1. wurtzite AlSb, -1.5% equibiaxial strain in (0001): PET-OMAD-S (machine-learned potential) mean atomic volume 28 Å³ per atom; vs experiment: unstrained AlSb (F-43m): volume = 28.86 Å³/atom (diffraction)
2. Ta₂AsP [Imm2, No. 44], -3% equibiaxial strain in (001): rSCAN mean atomic volume 16 Å³ per atom
3. TiZrC2 [P4/mmm]: r2SCAN mean atomic volume 12 Å³ per atom
4. HfWSiGe [Pmmm, No. 47]: MACE-MPA-0 (machine-learned potential) mean atomic volume 16 Å³ per atom